First-principles data

V$_2$CaO$_6$ (C2/m) | GGA-PBE | a 10.81 Å | cell parameter along the b axis 3.657 Å | lattice parameter c 7.260 Å | mass density 2.803 g/cm^3 | mean nearest-neighbor separation 1.791 Å | angle between the a and c axes of the conventional cell 100.7 degrees; vs measured: a = 10.049, b = 3.671, c = 7.033 Å (powder XRD, on the paper's own axes)
ordered Si$_{0.5}$Sn$_{0.5}$ (P6$_3$mc) | PBE+SOC (remark: doubtful: it includes the strain energy of another functional's geometry) | ΔE relative to Pmma -264.5 meV/atom